First-principles data

PET-OMAD-S (machine-learned potential) run on GeSSe (I2₁2₁2₁, no. 24) finished: volume = 24.9 Å³/atom
DFT (PBEsol) run on Mo₅NbTi₂ (P4/mmm, no. 123) finished: volume = 15.5 Å³/atom
HSE06 hybrid DFT run on Sc₄C₃ (I-43d, no. 220), biaxial ε_∥ = -0.8%, (110) plane finished: volume = 13.2 Å³/atom
DFT-LDA run on C14H16Ag2N6O8 (P-1), at 4 GPa finished: volume = 8.1 Å³/atom [experimental value: C14H16Ag2N6O8 (P-1) at ambient pressure: volume = 10.18 Å³/atom (153 K, diffraction)]